Computed values

- tetragonal EuSe₂ (I4/mcm): PBE0 (remark: in its own antiferromagnetic order) net magnetization 0.0 Bohr magnetons per atom; vs experiment: saturation moment per atom 2.333 μB (tetragonal, single crystal, in a saturating field, 2 K, isothermal magnetisation)
- H-phase AlTi₂N: PBE0 bulk modulus B 178 GPa; vs experiment: bulk modulus 176.3 GPa (ultrasonic pulse echo)
- tetragonal Mn₂B: PBE0 net magnetization 2.3 Bohr magnetons per atom
- rhombohedral CrF₃ (R3̄c): MS2 formation energy -2.9 eV per atom; vs experiment: formation enthalpy -265.2 kcal/mol (298 K)
- CaC2 (I4/mmm): r2SCAN+D4 formation energy -0.1 eV per atom; vs experiment: formation enthalpy -58.99 kJ/mol (298 K)
- α-SnSe: HSE06 formation energy -0.4 eV per atom; vs experiment: formation enthalpy -0.471 eV/atom (298 K, hot-zone calorimetry)
- Mn3O4 (I41/amd): PBE+D3, Reuss's bound, as under hydrostatic pressure (remark: D3 may have made this false) bulk modulus B 123 GPa; vs experiment: bulk modulus 137 GPa (hausmannite, powder, isothermal, pressure derivative assumed 4, static compression)
- wurtzite-derived ZnSiN₂, structure from r2SCAN relaxation: GLLB-SC calculated energy gap 5.2 eV
- monoclinic SnZnLi₂Se₄ (Pc): r2SCANh lattice parameter a 6.724 Å, cell parameter along the b axis 7.055 Å, c 10.724 Å, angle β between lattice vectors a and c 128.80 °; vs experiment: a = 6.685, b = 7.03 Å (single crystal, 296 K, single-crystal X-ray diffraction, on the paper's own axes)
- γ-TiAl (P4/mmm): AM05 modulus of elasticity in shear (isotropic) 72.7 GPa, effective isotropic Young modulus Y 182 GPa, aggregate Poisson's ratio 0.251, C11 213 GPa, C12 60.9 GPa, C13 93.4 GPa; vs experiment: TiAl (γ, P4/mmm): shear modulus 75.7 GPa (298 K), Young's modulus 175 GPa, Poisson's ratio 0.238
- zinc-blende ZnSe (F-43m): r2SCAN-L formation energy -0.8 eV per atom; vs experiment: formation enthalpy -163.2 kJ/mol, or -0.8457 eV/atom (298 K)
- beta-FeSO₄: PBE+U spin moment at the Fe site 3.41 Bohr magnetons; vs experiment: FeSO4 (orthorhombic, Cmcm): ordered moment 4.1 μB (for Fe, 4.2 K)
- monoclinic CsSbS₂ (P2₁/c): r2SCAN+rVV10 formation energy -0.9 eV per atom
- cubic CdF₂: RPBE bulk modulus B 79 GPa; vs experiment: bulk modulus 100.56 GPa (fluorite, 295 K, isothermal, ultrasonic pulse)
- chalcopyrite InAgS₂, structure from r2SCAN relaxation: r2SCAN with spin-orbit coupling calculated minimum vertical gap between the valence and conduction bands 0.81 eV; vs experiment: band gap 1.87 eV (chalcopyrite, direct)
- triclinic BiAgP₂S₆ (P1̄): r2SCAN, corrected for spin-orbit coupling (remark: it relaxed far from the starting structure) calculated minimum vertical gap between the valence and conduction bands 1.30 eV; vs experiment: band gap 1.7 eV (powder, 295 K, diffuse reflectance)
- tetragonal Co₂B (I4/mcm): revPBE+D3 volume per atom 8 Å3/atom; vs experiment: volume 8.85 Å³/atom (diffraction)
- rock-salt YSb: MS2 formation energy -1.2 eV per atom; vs experiment: formation enthalpy -53 kcal/mol (NaCl type)
- orthorhombic YF₃: r²SCAN volume per atom 12 Å3/atom; vs experiment: volume 11.96 Å³/atom (diffraction)
- orthorhombic BaCO₃ (Pnma): optB88-vdW formation energy -2.5 eV per atom; vs experiment: formation enthalpy -1216.3 kJ/mol (witherite, 298 K)
- Cu₁₂Sb₄S₁₃ tetrahedrite: rVV10 formation energy -0.3 eV per atom; vs experiment: formation enthalpy -0.3323 eV/atom (powder, 298 K, EMF with a Cu+ solid electrolyte)
- cohenite (Fe₃C): MS2 lattice parameter a 5.135 Å, cell parameter along the b axis 6.502 Å, c 4.463 Å; vs experiment: a = 5.084, b = 6.747, c = 4.514 Å (180 K, diffraction, on the paper's own axes)
- MoPt2-type Pt₂V: MS2 formation energy -0.6 eV per atom; vs experiment: formation enthalpy -111.6 kJ/mol (direct synthesis calorimetry at 1473 K)
- FeAl2O4 (Fd-3m): r2SCAN+U (remark: in its own antiferromagnetic order) net magnetization 0.0 Bohr magnetons per atom
- cubic AgY (Pm3̄m): B3LYP lattice parameter a 3.681 Å; vs experiment: a = 3.62 Å (CsCl type, 298 K)
- L12 Pd₃Y (Pm3̄m): PBEsol formation energy -0.9 eV per atom; vs experiment: formation enthalpy -316 kJ/mol (give or take 0.067, by direct synthesis calorimetry)
- cubic ZnS₂ (Pa3̄): AM05 volume per atom 17 Å3/atom
- L21 SnNiCu₂: BEEF-vdW net magnetization 0.0 Bohr magnetons per atom
- orthorhombic Li₂Mo₂O₁₁Se₂ (Pmn2₁): PBEsol volume per atom 13 Å3/atom
- tetragonal Hg₂Pt (P4/mmm): LDA lattice parameter a 4.671 Å, c 2.907 Å; vs experiment: a = 4.68, c = 2.91 Å
- B2 RuTi (Pm3̄m): PET-OMATPES (a learned potential that was trained on r2SCAN), at its own relaxed structure and not DFT's volume per atom 14 Å3/atom; vs experiment: volume 14.47 Å³/atom (diffraction)
- monoclinic TiBa₂O₄: HSEsol formation energy -3.2 eV per atom; vs experiment: formation enthalpy -2233.4 kJ/mol (monoclinic, 298 K)